Computed values

DFT (PBEsol) predicts that $\mathrm{I_{Te}}$ in a sheet of tungsten(IV) telluride (with 7.14% iodine and +2% equibiaxial strain in the sheet plane) (remark: doubtful) has a work function of 3.57 eV.

DFT (PBEsol) gives the (11-20) surface plane of IrRuSi$_{4}$ (R-3m, no. 166) (film thickness 7.6 Å) a density of states within about 0.2 eV of the Fermi level of 0.481 states/eV per atom.

DFT (PBE) gives $\mathrm{C_{N}}$ (site 3 of 3) in TiHf$_{4}$N$_{5}$ (R-3m, no. 166) (6.67% C substitution) a density of states within about 0.4 eV of the Fermi level of 0.327 states/eV per atom.

DFT (PBEsol) predicts that neutral $\mathrm{Va_{N}}$ (site 3 of 3) in AlGa$_{5}$N$_{6}$ (P31m, no. 157) (supercell size: 36 atoms) has a mean outward shift of the defect site's first shell of neighbours of -0.060 Å and a largest shift of a host atom of 0.082 Å.

vdW-DF-cx gives a 2D sheet of diantimony triselenide (Pnma, no. 62) (number of layers: 1) an ionization potential of 5.23 eV. Experimentally, Sb2Se3 (orthorhombic, Pbnm setting, Pnma) has an ionisation energy of 5.13 eV ((100) face, XPS valence band edge and secondary electron cut-off).

DFT (PBEsol) predicts that a (110) slab of tantalum tetratelluride (film thickness ~9 Å) has a calculated band gap of 0.00 eV.

DFT (PBEsol) predicts that $\mathrm{Zn_{Ga}}$ in GaLiSSe (Pmn2$_{1}$, no. 31) (sublattice concentration 1/8) has a lattice constant a of 3.777 Å, a lattice constant b of 8.289 Å, a lattice constant c of 5.517 Å, a mean distance from the doped site to its 4 nearest neighbours of 2.360 Å and a change in volume per atom of -0.695 %.

PBE+D3(BJ) gives a 2D sheet of ScYCl$_{6}$ (R3, no. 146) (2-layer slab) a cleavage energy of 0.17 J/m2.

MACE-MPA-0 (machine-learned potential) gives neutral $\mathrm{Va_{O}}$ (site 2 of 2) in ScGe$_{2}$NbO$_{8}$ (I-4, no. 82) (24-atom supercell, elemental reference states) a formation energy of 3.40 eV.

MACE-MPA-0 (machine-learned potential) predicts that a neutral S vacancy (site 6 of 6) in Cd2HgS3 (P3m1) (36-atom cell, from the pure elements) has a formation energy of 2.80 eV.

DFT (PBE) predicts that the (11-20) surface plane of WC-type tungsten mononitride (film thickness 10.0 Å) has a mean distance to the nearest neighbour of 2.154 Å, a distance between the film's outermost nuclei of 8.476 Å and a shortest distance between two atoms of 2.108 Å.

DFT (r2SCAN) gives Bi$_{4}$Pt$_{4}$ScY$_{3}$ (P-43m, no. 215) a bulk modulus of 100 GPa.

DFT (PBEsol) predicts that gallium monophosphide has a mean electronic relative permittivity of 10.61, a long-wavelength refractive index (mean over directions) of 3.258 and a birefringence (extraordinary less ordinary index) of 0.000. In experiments on it, the electronic permittivity is 9.1 (300 K) and the refractive index is 3.0379 (at 2000 nm, minimum deviation in a prism).

BLYP gives $\mathrm{Bi_{V}}$ in vanadium(IV) oxide(R) (sublattice concentration 1/8) a density of states within about 0.4 eV of the Fermi level of 0.416 states/eV per atom, a spin polarisation near the Fermi level of 81.17 %, a net spin moment of the cell of 6 μB and a largest spin moment on one atom of 1.029 μB.

DFT (PBEsol) predicts that the (10-10) surface plane of wurtzite boron monophosphide (film thickness 8.3 Å) has a mean distance to the nearest neighbour of 1.898 Å, a distance between the film's outermost nuclei of 6.444 Å and a shortest distance between two atoms of 1.827 Å.

CHGNet 0.3.0+D3(BJ) (machine-learned potential) gives CdCl2-type cadmium dibromide a volume of 29.6 Å³/atom.

DFT (PBEsol) gives alpha-cristobalite germanium(IV) oxide a hole mass (harmonic mean over directions) of 2.696 m_e.

DFT (r2SCAN) predicts that $\mathrm{Sn_{Al}}$ in scandium orthoaluminate (R3c, no. 161) (sublattice concentration 1/8) has a net spin moment of the cell of 0.999 μB and a largest spin moment on one atom of 0.263 μB.

DFT (PBE) predicts that GaAlLa$_{2}$Se$_{6}$ (R3, no. 146) has a formation energy of -1.22 eV/atom.

PET-OMat-S (machine-learned potential) predicts that Hg3PbS4 (Pm-3m) has a shear modulus (Hill average) of 21.56 GPa, a Young's modulus (Hill average) of 57.97 GPa and a highest zone-centre vibration of the computed cell of 200.8 cm⁻¹.

DFT (PBE) gives KNaGe7 (P3m1) a lattice constant a of 6.304 Å, a lattice constant c of 5.878 Å, a density of 4.683 g/cm³, a mean distance to the nearest neighbour of 2.809 Å and a shortest distance between two atoms of 2.646 Å.

hybrid DFT (HSE06) predicts that the (0001) surface plane of WSiGe (P3$_{2}$12, no. 153) (film thickness 4.5 Å) (remark: doubtful) has a work function of 4.61 eV.

revPBE gives the (11-20) surface plane of ZnCdS$_{2}$ (P3m1, no. 156) (film thickness 3.9 Å) an electron affinity of 3.26 eV.

WC predicts that a 2D sheet of plumbous oxide has an ionization potential of 4.55 eV.

DFT (PBEsol) predicts that the (001) surface plane of Cs$_{3}$HF$_{2}$ (Immm, no. 71) (film thickness 12.8 Å) has an ionization potential of 3.16 eV.

DFT (r2SCAN) gives Pd$_{3}$ZrCu$_{4}$ (Im-3m, no. 229) (remark: doubtful: it includes the strain energy of another functional's geometry) a formation energy of -0.15 eV/atom.

DFT (PBEsol) predicts that LiAsSe$_{2}$ (C2/m, no. 12) has a shortest distance between two atoms of 2.348 Å.

DFT (LDA) predicts that NiCoBr$_{4}$ (C2/m, no. 12) has a magnetic moment of 0.81 μB/atom.

PET-OMat-S (machine-learned potential) predicts that the (010) surface of TaNbO5 (Cm) (9.6 Å film) has a surface energy of 0.71 J/m2.

DFT (PBE) gives neutral $\mathrm{Va_{N}}$ (site 2 of 4) in Zr$_{2}$HfN$_{3}$ (P-3m1, no. 164) (supercell size: 36 atoms) a mean outward shift of the defect site's first shell of neighbours of 0.040 Å and a largest shift of a host atom of 0.075 Å.

rev-vdW-DF2 gives neutral $\mathrm{W_{S}}$ (next to 3 Mo) in MoWS$_{2}$Te$_{2}$ (P3m1, no. 156) (24-atom supercell, elemental reference states) a formation energy of 5.87 eV.

DFT (r2SCAN) gives Ti$_{2}$CN (Cmmm, no. 65) a lattice constant a of 4.285 Å, a lattice constant b of 12.86 Å, a lattice constant c of 4.281 Å, a density of 5.144 g/cm³, a mean distance to the nearest neighbour of 2.125 Å and a shortest distance between two atoms of 2.114 Å.